Computed values

Q: What does PBEsol give for Sc [Fm-3m]?
A: The lattice constant a is 4.552 Å.
Measurements on Sc (Fm-3m) find a = 4.541 Å (diffraction).

Q: What does HSE06 give for a (100)-oriented surface of Mg<sub>5</sub>S<sub>4</sub>Te [I-4m2] (8.3-Å-thick slab)?
A: The calculated band gap is 2.7 eV.

Task: estimate the PBE result for Al substituting for Zn in Hg2ZnTe3 [Cm] (1 in 5).
Answer: calculated gap between filled and empty levels 0.000 eV

Q: What does PBE+D3(BJ) give for a (11-20)-oriented surface of SnSiC<sub>2</sub> [P3m1] (8.4-Å-thick slab)?
A: The electron affinity is 4.3 eV.

Q: What does HSE06 give for a slab model of the (11-20) surface of antimony arsenide (SbAs) (approximately 10 Å thick, with P on the outermost Sb sites) (remark: doubtful: the step to a band edge, which was taken from another method's bands, may not hold here)?
A: The calculated band gap is 0.0 eV.

Task: estimate the PBE+D3 result for a neutral Se-on-S antisite in Cd2SSe [R-3m] (28-atom cell).
Answer: density of states within about 0.4 eV of the Fermi level 0.113 states/eV per atom

Task: estimate the PET-OMat-S (machine-learned potential) result for the neutral V<sub>P</sub> defect in Nb<sub>2</sub>AsP [Imm2] (36-atom supercell, elemental reference states).
Answer: formation energy 4.1 eV

Task: estimate the r²SCAN result for the neutral Mn<sub>Rh</sub> defect in full-Heusler TiRh<sub>2</sub>Mn (32-atom supercell, elemental reference states) (remark: doubtful: it includes the strain energy of another functional's geometry).
Answer: formation energy 1.8 eV

Task: estimate the r2SCAN+rVV10 result for a (10-10)-oriented surface of copper indium aluminum oxide (Cu<sub>2</sub>InAlO<sub>4</sub>) [P-3m1] (10.6-Å-thick slab).
Answer: ionization potential 4.9 eV

Task: estimate the vdW-DF-cx result for WMo intermetallic [Cmmm].
Answer: density of states within about 0.2 eV of the Fermi level 0.539 states/eV per atom

Q: What does r2SCAN+D4 give for the In<sub>Cd</sub> defect in wurtzite cadmium(II) sulfide [P6<sub>3</sub>mc] (1 in every 18 substituted) (remark: doubtful: it includes the strain energy of another functional's geometry)?
A: The substitution energy is 1.0 eV.

Task: estimate the PBEsol result for a (11-20)-oriented surface of WVCN [R3m] (4.5-Å-thick slab).
Answer: mean distance to the nearest neighbour 1.994 Å, distance between the film's outermost nuclei 3.207 Å and shortest distance between two atoms 1.907 Å